Computed values

- trigonal Ge2 Pb3 Si1 [P3m1, #156], neutral Ge-on-Pb antisite defect (GePb) (next to 1 Ge and 3 Si), calculated in a cell of 24 atoms: r2SCAN meta-GGA density of states within about 0.4 eV of the Fermi energy 0.152 states/eV per atom
- monoclinic Al7 Cu1 Mo2 Ta1 [Cm, #8]: DFT (PBEsol) density of states within about 0.4 eV of the Fermi energy 0.407 states/eV per atom
- Mn2AlB2 MAB phase [Cmmm, #65]: DFT (PBEsol) density of states within about 0.4 eV of the Fermi energy 0.579 states/eV per atom, spin polarization near the Fermi level 16.28 %, max. atomic spin moment m_s 0.342 μB [measured: ordered moment = 0.71 μB (for Mn, 1.6 K, neutron powder diffraction)]
- hcp Li [P63/mmc], neutral H interstitial, 48-atom cell: optB88-vdW density of states within about 0.4 eV of the Fermi energy 0.420 states/eV per atom
- Si5CGe4 [I-4m2], Ga substituting for Si (site 3 of 3), 20% Ga: GFN1-xTB (tight binding) density of states within about 0.4 eV of the Fermi energy 0.214 states/eV per atom
- tetragonal As2 Ba1 Pd2 [P4/mmm, #123], neutral As-on-Pd antisite defect (AsPd), calculated in a cell of 30 atoms: DFT (PBE) density of states within about 0.4 eV of the Fermi energy 0.398 states/eV per atom
- Se4 Ti1 Zr1, Nb-on-Ti substitution (NbTi) in a sheet, Nb doping level: 16.7%: DFT (PBE) (remark: doubtful: the average over energy may be far from the value at the Fermi level itself, and can even change the other way) density of states within about 0.4 eV of the Fermi energy 0.251 states/eV per atom
- rhombohedral Sb [R-3m], neutral N interstitial, 32-atom cell: DFT (PBE) density of states within about 0.4 eV of the Fermi energy 0.286 states/eV per atom
- covellite CuS [P63/mmc]: PBE+D4 density of states within about 0.4 eV of the Fermi energy 0.306 states/eV per atom
- orthorhombic Mo3 S8 Ta1 [Imm2, #44], Sb-on-S substitution (SbS) (site 1 of 4), Sb doping level: 6.25%: GFN1-xTB (tight binding) (remark: doubtful: this method may have relaxed the cell to another structure than the given one) density of states within about 0.4 eV of the Fermi energy 0.403 states/eV per atom
- Si2GeC [P1], neutral C vacancy (site 2 of 3), 36-atom cell: PBE+D3(BJ) density of states within about 0.4 eV of the Fermi energy 0.141 states/eV per atom
- trigonal Mn3 Se1 Te2 [P-3m1, #164], neutral Te-on-Mn antisite defect (TeMn) (next to 6 Te), calculated in a cell of 24 atoms: DFT-LDA density of states within about 0.4 eV of the Fermi energy 0.928 states/eV per atom, spin polarization near the Fermi level -44.11 %, total magnetization of the cell 42.34 μB, max. atomic spin moment m_s 3.703 μB
- monoclinic Ag1 Al3 Cu3 Pt5 [P2/m, #10]: DFT (PBEsol) density of states within about 0.4 eV of the Fermi energy 0.221 states/eV per atom
- trigonal Si1 W1 Zr1 [P31m, #157], neutral Zr-on-W antisite defect (ZrW), calculated in a cell of 27 atoms: r2SCAN meta-GGA density of states within about 0.4 eV of the Fermi energy 0.726 states/eV per atom
- HfZrTi2N4 [I-4m2]: DFT-LDA density of states within about 0.4 eV of the Fermi energy 0.417 states/eV per atom
- fcc Ag, substitutional Pt (PtAg), sublattice concentration 1/27: r2SCAN meta-GGA (remark: doubtful) density of states within about 0.4 eV of the Fermi energy 0.242 states/eV per atom